DFT (PBE) run on Mg in C2/m (remark: doubtful) finished: DOS within ~0.2 eV of E_F = 0.443 states/eV per atom, Fermi velocity averaged over the Fermi surface = 9.094 10⁵ m/s
DFT (PBE) run on CuSrLaTeO6 in F-43m, cubic (remark: doubtful) finished: DOS within ~0.2 eV of E_F = 0.120 states/eV per atom
DFT (r2SCAN) run on Ba2RuNbO6 in P4/mmm, tetragonal, +2% uniaxial strain along [110] finished: DOS within ~0.2 eV of E_F = 0.205 states/eV per atom, degree of spin polarisation around E_F = -72.72 %, highest spin moment of any atom = 0.886 μ_B, strain energy = 3.885 meV/atom, uniaxial stress (tension positive) = 4.883 GPa
DFT (PBEsol) run on TaZrCN in Pmm2, orthorhombic, at 4 GPa finished: DOS within ~0.2 eV of E_F = 0.776 states/eV per atom, Fermi velocity averaged over the Fermi surface = 3.043 10⁵ m/s
LAK run on Ta3NiC4 in Immm, orthorhombic finished: DOS within ~0.2 eV of E_F = 0.368 states/eV per atom
DFT (PBEsol) run on NbN in Fm-3m finished: DOS within ~0.2 eV of E_F = 0.441 states/eV per atom, Fermi velocity averaged over the Fermi surface = 8.733 10⁵ m/s, VRH shear modulus G = 145.9 GPa, Young's modulus (Voigt–Reuss–Hill average) = 382.6 GPa, second-order elastic constant C11 = 741.8 GPa, second-order elastic constant C12 = 134.9 GPa [experiment: shear modulus = 165 GPa (Voigt average of elastic constants measured by neutron scattering), Young's modulus = 360 GPa (cubic, 298 K), C11 = 608 GPa (295 K, neutron scattering), C12 = 134 GPa (295 K, neutron scattering)]
DFT (LDA) run on Ba2Hf2P3Br3 in P-6m2, hexagonal finished: DOS within ~0.2 eV of E_F = 0.252 states/eV per atom
DFT (PBEsol) run on Cr2PbGeI2, freestanding sheet, +1% biaxial strain in its plane (remark: doubtful) finished: DOS within ~0.2 eV of E_F = 0.418 states/eV per atom, degree of spin polarisation around E_F = 65.77 %
rSCAN run on Pt3ISn2N in R3m (remark: doubtful) finished: DOS within ~0.2 eV of E_F = 0.216 states/eV per atom
SCAN run on α-nickel(II) sulfide in P63/mmc, hexagonal finished: DOS within ~0.2 eV of E_F = 0.643 states/eV per atom, Fermi velocity averaged over the Fermi surface = 3.531 10⁵ m/s
DFT (LDA) run on famatinite Cu3SbS4 in I-42m, -1% biaxial strain in the (001) plane finished: DOS within ~0.2 eV of E_F = 0.198 states/eV per atom
DFT (PBEsol) run on Sr2CoMoO6 in Fm-3m, cubic, at 4.5 GPa finished: DOS within ~0.2 eV of E_F = 0.405 states/eV per atom, degree of spin polarisation around E_F = -92.94 %, highest spin moment of any atom = 2.629 μ_B
DFT (PBE) run on TiMoSe2Te2, sheet finished: DOS within ~0.2 eV of E_F = 0.569 states/eV per atom
DFT (LDA) run on Cu3In in P-3m1, trigonal (remark: doubtful) finished: DOS within ~0.2 eV of E_F = 0.312 states/eV per atom
DFT (PBEsol) run on ZrTi2Ni2Si3 in Pm, monoclinic finished: DOS within ~0.2 eV of E_F = 0.990 states/eV per atom
DFT (r2SCAN) run on TiCu in Amm2, orthorhombic finished: DOS within ~0.2 eV of E_F = 0.945 states/eV per atom